Simulation summary

ordered GaP0.5As0.5 (P-4m2), shear strain of +2.25% between the [110] and [001] directions | GW (G0W0 from PBEsol) | theoretical Eg 1.42 eV [experiment: unstrained GaP0.5As0.5 (alloy, F-43m): band gap = 2.0 eV (300 K)]
Ti3N2P2 (P2_1/m) | PBEsol | mean first-shell distance at the Ti site 2.008 angstrom
Fe2CoNi (P4/mmm), +1% uniaxial strain along [001] | LAK | theoretical Eg 0.00 eV
TiN, same cell size and shape as ZrN | PET-OMAD-S (machine-learned potential) | longitudinal sound velocity vl (polycrystalline) 7.027 km/s | transverse acoustic velocity vT in polycrystalline form 4.369 km/s | ΘD (elastic) 630.1 K [experiment: unstrained TiN (B1, Fm-3m): Debye temperature = 636 K (calorimetric, computed per mole of metal atoms only, low-temperature specific heat)]
AgAuCu3Al5 (Cm), (100) plane strained biaxially by -3%, remaining dimensions unchanged | PBE | average distance from each atom to its closest neighbor 2.461 angstrom | shortest Al–neighbor distance in the first coordination shell 2.379 angstrom | longest center-to-vertex distance in the Al coordination polyhedron 3.162 angstrom
rock-salt TiC (Fm-3m) | PBE (remark: without LO-TO splitting) | maximum zone-center phonon frequency (no LO-TO splitting) 515 cm^-1
Li4NbZn3O8 (R-3m) | r2SCAN (remark: doubtful) | electronic density of states near the Fermi level (within about 0.4 eV) 0.293 states/eV per atom
InGa2AlSb4 (R3m), +1.5% uniaxial strain along [0001] | SevenNet-0 (machine-learned potential) | cell volume per atom 31.9 Å³/atom
15R-ZnS, under uniaxial strain of -0.5% in the [1-100] direction | PBE | lattice parameter a 3.836 angstrom | unit cell dimension c 47.26 angstrom | mass per unit volume 4.016 g cm⁻³ | average distance from each atom to its closest neighbor 2.354 angstrom | shortest S–neighbor distance in the first coordination shell 2.353 angstrom | longest center-to-vertex distance in the S coordination polyhedron 2.362 angstrom [experiment: unstrained ZnS (15R, R3m): a = 3.82, c = 46.8 Å (hexagonal axes); unstrained ZnS (phase not stated): density = 4.1 g/cm³]
LiAgIn2Te4 (I-4) | PBE | theoretical Eg 0.77 eV
InGaP2 (P3m1), +2.4% biaxial strain in the (0001) plane, other dimensions held | PBEsol | lowest ω_opt(Γ) (< 0 if imaginary) 61.46 cm^-1
CuGaOS (P3m1) | PBEsol | mass per unit volume 5.072 g cm⁻³ | average distance from each atom to its closest neighbor 2.101 angstrom | lattice parameter a 3.462 angstrom | unit cell dimension c 5.719 angstrom | mean Cu-site bond distance (CN = 4) 2.154 angstrom
MnBi2Te4, sheet | r2SCAN | EA 4.00 eV
Cu2FeSnS4 (Fmm2), -1.5% equibiaxial strain in (001) | PBE | cell volume per atom 19.8 Å³/atom [experiment: unstrained Cu2FeSnS4 (P-42m): volume = 19.84 Å³/atom (diffraction)]
MoCo9 (P-6m2) | PBEsol | magnetization M 1.33 μB/atom
Pb2HfTiO6 (P4mm), +0.75% equibiaxial strain in (100) | PBE | static dielectric constant 101.2
WReO6 (P4/mbm) | PBEsol | cell volume per atom 13.5 Å³/atom
Ni4AuAgSn4 (Pm) | vdW-DF-cx | electronic density of states near the Fermi level (within about 0.2 eV) 0.356 states/eV per atom
BaPbZr2O6 (Pmm2), under uniaxial strain of +1% in the [010] direction | HSE06@PBE | theoretical Eg^dir 4.999 eV
YbSnWO6 (P4mm) | r2SCAN | cell volume per atom 13.4 Å³/atom
TaNbS2Te2 (P3m1) | r²SCAN+D3(BJ) | cell volume per atom 23.3 Å³/atom
PbTiO3 (Amm2) | MACE-MPA-0 (machine-learned potential) | E_form -2.46 eV atom⁻¹ [experiment: PbTiO3 (P4mm): formation enthalpy = -1195 kJ/mol (298 K)]
Ta6CN2 (P312), -0.8% equibiaxial strain in (10-10) | PBE | theoretical Eg 0.00 eV
PbCr2SnO6 (P4mm) | r2SCAN | electronic density of states near the Fermi level (within about 0.2 eV) 0.338 states/eV per atom | spin polarisation in the vicinity of the Fermi level 99.95 % | maximum spin magnetic moment on a single atom 2.270 μB
CoNiSi2 (Pmn2_1), (100) plane strained biaxially by +2%, remaining dimensions unchanged | LDA | electronic density of states near the Fermi level (within about 0.2 eV) 0.393 states/eV per atom
Sr2ZrSnO6 (P4/m), +1% equibiaxial strain in (001) | PBEsol | cell volume per atom 13.7 Å³/atom
BO2N, sheet, +1% in-plane uniaxial strain perpendicular to the shortest lattice vector | LDA (remark: doubtful) | ionisation energy 7.76 eV
B20 CoSi (P213), +3% biaxial strain in the (001) plane | WC | theoretical Eg 0.00 eV
rock-salt LaS | PW91 | electronic density of states near the Fermi level (within about 0.2 eV) 0.577 states/eV per atom | average vF 7.000 10⁵ m/s | Voigt–Reuss–Hill shear modulus 39.60 GPa | E_VRH 102.0 GPa | second-order elastic constant C11 192.4 GPa | second-order elastic constant C12 24.17 GPa
Sc4Al3N7 (C2/m) | PBEsol | cell volume per atom 10.0 Å³/atom
Nb2C (Pnma), under uniaxial strain of -1.6% in the [010] direction | TPSS | theoretical Eg 0.00 eV [experiment: unstrained NbC0.5 (alloy, orthorhombic): band gap = 0 eV (a metal, no gap)]
ordered W0.5Mo0.5S2 (P-6m2) | r²SCAN+rVV10 | cell volume per atom 18.1 Å³/atom